Computed values

[r2SCAN+U] Li2CoAlO4 (C2/m, monoclinic): mass density = 4.26 g/cc, energy above the lowest-energy combination of other phases = -3 meV/atom
[r2SCAN meta-GGA] KHg2In2 (I4/mmm, tetragonal): total magnetic moment per atom = 0.0 μB/atom
[r2SCAN+U] CrVF4 (P21/c): spin polarisation of the current along its most favourable direction = 0.0 %, largest altermagnetic splitting between spin-up and spin-down bands = 0.00 eV, average AM spin splitting = 0.000 eV, energy gain of the most stable altermagnetic configuration over the lowest non-altermagnetic one = -4.6 meV per magnetic atom
[r2SCAN+U] NbV3O4 (P2, monoclinic) (remark: the magnetic order is undecided): total magnetic moment per atom = 0.0 μB/atom
[an optimally tuned hybrid (PBE-based, with a spin-orbit correction)] Hg2SiO4 (I41/a, tetragonal): computed direct–fundamental bandgap difference (optimally tuned hybrid functional) = 0.35 eV
[DFT (PBE)] MnCl2 (P-3m1, trigonal): average volume per atom = 22 Å³/atom
[r2SCAN meta-GGA] NaBaFe4As4 (Cmmm): maximum local magnetic moment = 2.90 Bohr magnetons, Js = 0.00 T, magnitude of the spin polarization at the Fermi level = 0.0 %, FM stabilisation energy against the most favourable competing order = -250 meV per magnetic atom
[r2SCANh] ZnAl2S4 (R-3m, rhombohedral): average volume per atom = 21 Å³/atom; vs experimental value: ZnAl2S4 (Fd-3m): volume 17.88 Å³/atom (diffraction)
[r2SCAN meta-GGA] CeAg3Al6 (P6/mmm, hexagonal): mass density = 5.56 g/cc, cohesive energy of the solid = 3.58 eV per atom, D(EF) = 0.434 per eV per atom
[r2SCAN+U] LiNiMnF6 (P42nm): mass density = 3.92 g/cc
[r2SCANh] Ra2SiS4 (C2/m, monoclinic): computed band gap = 3.9 eV
[r2SCAN meta-GGA] NaCuI2 (I-42d, tetragonal): total magnetic moment per atom = 0.0 μB/atom
[DFT (PBE)] LiGdCl4 (I41/a, tetragonal): maximum local magnetic moment = 6.91 Bohr magnetons, Js = 0.58 T, FM stabilisation energy against the most favourable competing order = 0.0 meV per magnetic atom
[r2SCAN meta-GGA] Gd2Zn17 (R-3m, rhombohedral): maximum local magnetic moment = 7.14 Bohr magnetons, Js = 0.00 T, magnitude of the spin polarization at the Fermi level = 0.0 %, FM stabilisation energy against the most favourable competing order = -15 meV per magnetic atom
[r2SCAN+U] CaNiO2 (R-3m, rhombohedral): total magnetic moment per atom = 0.0 μB/atom
[r2SCAN+U+rVV10] FePdCl6 (C2, monoclinic) (remark: the magnetic order is undecided): maximum local magnetic moment = 3.81 Bohr magnetons, Js = 0.21 T, FM stabilisation energy against the most favourable competing order = 0.3 meV per magnetic atom
[r2SCAN+rVV10] K3Au3Bi2 (I-43m, cubic): modulus of rigidity (G) = 9 GPa, Young's modulus = 25 GPa
[r2SCAN meta-GGA] Ta5W5Ge2C8 (R3m, rhombohedral): mass density = 14.43 g/cc, energy above the lowest-energy combination of other phases = 128 meV/atom, cohesive energy of the solid = 7.68 eV per atom, D(EF) = 0.29 per eV per atom
[r2SCAN meta-GGA] CuMn2Cr2O8 (Imm2, orthorhombic): mass density = 4.87 g/cc, energy above the lowest-energy combination of other phases = 42 meV/atom, cohesive energy of the solid = 5.02 eV per atom
[r2SCAN+U] Mn4Ta2O9 (P-3c1, trigonal): formation energy from the elements = -2.6 eV per atom
[DFT (PBE)] MnGeTe3 (R-3, rhombohedral): average volume per atom = 29 Å³/atom
[r2SCAN meta-GGA] Al(OH)F2 (Cc, monoclinic): bulk elastic modulus = 67 GPa
[DFT (PBE)] VCrPt6 (Fm-3m, cubic): mass density = 17.60 g/cc, energy above the lowest-energy combination of other phases = 6 meV/atom, cohesive energy of the solid = 5.69 eV per atom, D(EF) = 1.26 per eV per atom
[r2SCAN+U] Co3(BO3)2 (R3c, rhombohedral): total magnetic moment per atom = 0.0 μB/atom
[r2SCAN+U] Ba2CoO3(O2) (Cmcm, orthorhombic): maximum local magnetic moment = 0.98 Bohr magnetons, Js = 0.10 T, magnitude of the spin polarization at the Fermi level = 100 %, FM stabilisation energy against the most favourable competing order = 10 meV per magnetic atom
[r2SCAN meta-GGA] orthorhombic LaTaO4: ε_elec from r2SCAN = 4.68; vs experimental value: LaTaO4 (monoclinic P21/c): electronic permittivity 4.63 (ceramic, 300 K, infrared reflectivity fit)
[r2SCAN+rVV10] AgSiBO4 (R-3m, rhombohedral): mass density = 4.40 g/cc, energy above the lowest-energy combination of other phases = 53 meV/atom, cohesive energy of the solid = 5.90 eV per atom
[r2SCAN meta-GGA] RbNi3O6 (C2/m, monoclinic) (remark: the magnetic order is undecided): maximum local magnetic moment = 0.80 Bohr magnetons, Js = 0.00 T, FM stabilisation energy against the most favourable competing order = -1 meV per magnetic atom
[HSE06 hybrid DFT] Al2Ta6O11 (P-3m1, trigonal): computed direct gap Eg^dir = 2.04 eV
[r2SCAN meta-GGA] LiMoGa2 (I4/mmm, tetragonal): mass density = 7.03 g/cc, cohesive energy of the solid = 3.29 eV per atom
[r2SCAN meta-GGA] CeCo2P2 (P4/nmm, tetragonal): computed band gap = 0.0 eV
[r2SCAN meta-GGA] CaNi2Si (R-3m): total magnetic moment per atom = 0.0 μB/atom